Calculated properties

* cubic LaMn₇O₁₂ in Im3̄, under an applied pressure of 8 GPa: N12 magnetic moment 1.27 μB/atom [experiment: LaMn7O12 (C2/m): net moment = 0.2 μB/atom (a remanent moment, at a low temperature, by magnetisation measurements, on a polycrystal)]
* triclinic copper metavanadate (CuV₂O₆) in P1̄, -2.4% equibiaxial strain in (001): PBEsol+U magnetic moment 0.11 μB/atom
* FeRu5Si4 in P4/mmm: PBEsol (remark: not the ground state) magnetic moment 0.38 μB/atom
* rhombohedral nickel (Ni) in R3̄m: PBEsol+SOC magnetic moment 0.63 μB/atom [experiment: Ni (Fm-3m): saturation moment per atom = 0.62 μB (experimental value quoted from the CRC Handbook)]